Computed values

We ran PW91 on simple cubic Si (remark: doubtful) and found that its density of states within about 0.4 eV of the Fermi level is 0.448 states/eV per atom.
We ran DFT (PBEsol) on tetragonal KLaSn₂O₆ [I4̄2m] and found that its mean electron effective mass is 0.32 m_e.
We ran DFT (PBEsol) on trigonal Ge₆Si₅C [P3m1] (-1.6% equibiaxial strain in (112̄0)) and found that its density of states within about 0.4 eV of the Fermi level is 0.095 states/eV per atom, its energy relative to the unstrained cell is 6.254 meV/atom and its mean in-plane stress, positive in tension is -3.189 GPa.
We ran DFT (PBE) on orthorhombic TiGeO₄ [Cmmm] (remark: doubtful: it includes the strain energy of another functional's geometry) and found that its formation energy is -2.3 eV/atom.
We ran DFT (PBEsol) on YPtZn [I4mm] and found that its theoretical band gap is 0.0 eV.
We ran RPBE on a freestanding sheet of GeSb₂Se₄ (+2% in-plane uniaxial strain perpendicular to the shortest lattice vector) (remark: doubtful) and found that its ionization energy is 4.8 eV.
When rhombohedral MgZnO₂ [R3̄m] is calculated with DFT (PBEsol), the transverse speed of sound in a polycrystal is 4.030 km/s and the elastic Debye temperature is 630.8 K.
When tetragonal FeCo₂Pt₃Ni₂ [P4mm] is calculated with r2SCAN meta-GGA, the net magnetic moment is 1.2 μB/atom.
When tetragonal SnZnO₂ [P4mm] is calculated with PBE+D3(BJ) (remark: doubtful), the hole mass (harmonic mean over directions) is 1.020 m_e.
We ran GFN1-xTB (tight binding) on monoclinic Ga₂AlPAs₂ [Cm] (-2% equibiaxial strain in (001)) and found that its energy relative to the unstrained cell is 6.351 meV/atom and its mean in-plane stress, positive in tension is -2.303 GPa.
When CuZnO2 [P-4m2] is calculated with DFT (PBE), the density of states within about 0.4 eV of the Fermi level is 0.615 states/eV per atom, the spin polarisation near the Fermi level is -50.20 % and the largest spin moment on one atom is 0.540 μB.
When BiCrO3 [P4mm] is calculated with DFT (PBE) (remark: not the ground state), the density is 8.297 g/cm³, the mean distance to the nearest neighbour is 2.023 Å, the lattice constant a is 3.869 Å, the lattice constant c is 4.131 Å and the mean distance from the Cr site to its 5 nearest neighbours is 1.948 Å. In the lab, BiCrO3 (perovskite, C2/c) shows a density of 8.715 g/cm³ (from unit-cell volume).
When monoclinic SrEuMg₄Sb₄ [P2/m] is calculated with DFT (PBEsol), the elastic Debye temperature is 259.8 K.
When trigonal HgCdSe₂ [P3m1] (under +4.5% shear between [11̄00] and [0001]) is calculated with DFT (PBEsol), the mean distance to the nearest neighbour is 2.646 Å, the shortest distance from Cd to its first shell of neighbours is 2.639 Å and the longest distance from Cd to its first shell of neighbours is 2.653 Å.
We ran DFT (PBE) on TaMnP [P4/nmm] and found that its density is 11.03 g/cm³, its mean distance to the nearest neighbour is 2.428 Å, its lattice constant a is 3.551 Å, its lattice constant c is 6.368 Å and its mean distance from the Ta site to its 9 nearest neighbours is 2.718 Å.
We ran MACE-MPA-0+D3(BJ) (machine-learned potential) on trigonal In₃GaAl₂N₆ [P3m1] and found that its lowest optical phonon at the zone centre (negative if imaginary) is 46.64 cm⁻¹.
We ran r2SCAN meta-GGA on tetragonal V₂RuFe [P4/mmm] and found that its density of states within about 0.2 eV of the Fermi level is 0.936 states/eV per atom, its mean Fermi velocity is 2.674 10⁵ m/s, its spin polarisation near the Fermi level is 26.79 % and its largest spin moment on one atom is 2.004 μB.
When rhombohedral Ge₂SiC [R3m] is calculated with r2SCAN meta-GGA (remark: doubtful: it includes the strain energy of another functional's geometry), the formation energy is 0.4 eV/atom.
We ran PET-OMat-S (machine-learned potential) on MgCdZn2O4 [Amm2] (+0.75% shear strain between [001] and [010]) and found that its energy relative to the unstrained cell is 0.064 meV/atom and its shear stress is 0.170 GPa.
We ran DFT (PBEsol) on Sr2BiTaO6 [Amm2] and found that its volume is 16 Å³/atom.
We ran Stillinger-Weber (force field) on trigonal CdZn₃S₃Se [P3m1] and found that its lowest optical phonon at the zone centre (negative if imaginary) is 59.31 cm⁻¹.
When orthorhombic CaI₂ [Pnnm] (+1.6% [010] uniaxial strain, lateral dimensions fixed) is calculated with DFT (PBEsol), the theoretical band gap is 3.3 eV. In experiments on unstrained CaI2 (P-3m1), the band gap is 6.0 eV.
When rhombohedral NaAgCl₂ [R3̄m] is calculated with PET-OMAD-S (machine-learned potential), the energy relative to the P3m1 order is 1.672 meV/atom.
When orthorhombic AlGa₃N₄ [Imm2] is calculated with r2SCAN meta-GGA, the theoretical smallest direct gap is 2.233 eV. Measurements on AlGa3N4 (alloy, P63mc) find a band gap of 3.95 eV (film, 106 nm, 300 K, spectroscopic ellipsometry).
When rhombohedral Zr₂Si [R3̄m] is calculated with DFT (PBE), the volume is 22 Å³/atom. As measured, Zr2Si (I4/mcm) has a volume of 19.29 Å³/atom (diffraction).
When orthorhombic Na₃Sb [Pmm2] is calculated with DFT (PBE), the volume is 29 Å³/atom. Experimentally, Na3Sb (P63/mmc) has a volume of 29.48 Å³/atom (diffraction).
When orthorhombic GeSi₃ [Pmm2] (external pressure of 2 GPa) is calculated with DFT (PBE) (remark: doubtful), the mean electron effective mass is 0.33 m_e.
When rhombohedral ScInN₂ [R3̄m] is calculated with DFT (PBE), the mean electron effective mass is 0.71 m_e.
When Li2Ni3NbO8 [P63mc] is calculated with SevenNet-l3i5 (machine-learned potential), the volume is 10 Å³/atom.
We ran DFT (PBE) on tetragonal SrBaTi₂O₆ [P4/mmm] and found that its mean electron effective mass is 0.55 m_e.
We ran PBE+U on cubic MgGd₄Pt [F4̄3m] and found that its formation energy is -0.5 eV/atom.
We ran RPBE on trigonal Ta₂WC₃ [P3̄m1] and found that its density of states within about 0.2 eV of the Fermi level is 0.373 states/eV per atom.